Simulation summary

GGA-PBEsol run on NaIn2 [I4/mmm] finished: energy of formation = -0.12 eV/atom
GGA-PBEsol run on ZrNi4Pd [F-43m] finished: energy of formation = -0.47 eV/atom
MACE-MPA-0 (machine-learned potential) run on La7Pd3 [P6_3mc] finished: energy of formation = -0.53 eV/atom
GGA-PBE run on Cs2BiAsO4 [C2] finished: energy of formation = -1.36 eV/atom
PET-MAD-S 1.6 (machine-learned potential) run on PbMgSeTe [P3m1] finished: energy of formation = -0.78 eV/atom
GGA-PBEsol run on ordered VSe0.5S0.5 [C2/m] finished: energy of formation = -0.83 eV/atom
MACE-MPA-0+D3(BJ) (machine-learned potential) run on Sb2AlP2As [Cm] (remark: doubtful: it relaxed to a cell whose proportions differ from the given one's by over 8%) finished: energy of formation = 0.05 eV/atom
PW91 run on In5BN4P2 [P3m1] (remark: doubtful: it includes the strain energy of another functional's geometry) finished: energy of formation = 0.08 eV/atom
MACE-MPA-0 (machine-learned potential) run on CuGaSe2 [P3m1] finished: energy of formation = -0.43 eV/atom; vs expt.: CuGaSe2 (I-42d): formation enthalpy -316.6 kJ/mol, or -0.8203 eV/atom
PW91 run on SnGe3O8 [R-3] (remark: doubtful: it includes the strain energy of another functional's geometry) finished: energy of formation = -1.35 eV/atom
GGA-PBEsol run on CrCoBr4 [Cmmm] finished: energy of formation = -0.56 eV/atom
RPBE run on ordered In0.5Ga0.5P [P3m1] (remark: doubtful: it includes the strain energy of another functional's geometry) finished: energy of formation = -0.30 eV/atom
r²SCAN run on Ac3In [P6_3/mmc] finished: energy of formation = -0.26 eV/atom
GGA-PBEsol run on HfTi7Si8 [Fmmm] finished: energy of formation = -0.61 eV/atom
MACE-MPA-0 (machine-learned potential) run on ordered Hf0.5Zr0.5O2 [P2_1/c] finished: energy of formation = -3.60 eV/atom
LDA run on Bi2Sb2SeTe5 [R3m] (remark: doubtful: it includes the strain energy of another functional's geometry) finished: energy of formation = -0.21 eV/atom
GGA-PBEsol run on ZrMnNi2 [Amm2] finished: energy of formation = -0.13 eV/atom
MACE-MPA-0 (machine-learned potential) run on BaCaSn2O6 [Imm2] finished: energy of formation = -2.33 eV/atom
GGA-PBE run on Li3VNi3O8 [R-3m] finished: energy of formation = -1.50 eV/atom
PET-MAD-S 1.6 (machine-learned potential) run on CdGeCl6, sheet finished: energy of formation = -1.08 eV/atom
GGA-PBEsol run on TiAl3N4 [P-43m] finished: energy of formation = -1.34 eV/atom
GGA-PBEsol run on Co5C8 [F-43m] finished: energy of formation = 1.19 eV/atom
SevenNet-0 (machine-learned potential) run on NbSiC2 [Cm] finished: energy of formation = -0.10 eV/atom
GGA-PBE run on ordered Hf0.5Zr0.5N [P3m1] finished: energy of formation = -1.71 eV/atom
r²SCAN run on M'-YTaO4 [P2/c] (remark: doubtful: it includes the strain energy of another functional's geometry) finished: energy of formation = -3.60 eV/atom; vs expt.: formation enthalpy -2067 kJ/mol (M' monoclinic, powder, 298 K, oxide melt solution calorimetry with literature oxide enthalpies)
PET-MAD-S 1.6 (machine-learned potential) run on AlBAs2 [Cm] finished: energy of formation = 0.06 eV/atom
r²SCAN run on Ba2ZrTiO6 [Pmm2] (remark: doubtful: it includes the strain energy of another functional's geometry) finished: energy of formation = -3.50 eV/atom
vdW-DF-cx run on ZnGeO2 [Cm] finished: energy of formation = -1.40 eV/atom
GGA-PBE run on PdNiGe [P63/mmc] (remark: doubtful: it includes the strain energy of another functional's geometry) finished: energy of formation = -0.20 eV/atom
LDA run on Hg2AsCl [R3m] finished: energy of formation = -0.19 eV/atom
GGA-PBEsol run on YSc3Ga3N7 [R3m] finished: energy of formation = -1.18 eV/atom
PET-MAD-S 1.6+D3(BJ) (machine-learned potential) run on BiSbSTe2 [R3m] finished: energy of formation = -0.23 eV/atom